Simulation summary

| compound | space group | system | method | calculated minimum direct band gap [eV] | experimental value |
|---|---|---|---|---|---|
| rock-salt YN | Fm-3m | -4.5% uniaxial strain along [110] | hybrid DFT (HSE06) | 1.188 | unstrained YN (Fm-3m): smallest direct gap 1.45 eV (powder, optical absorption edge) |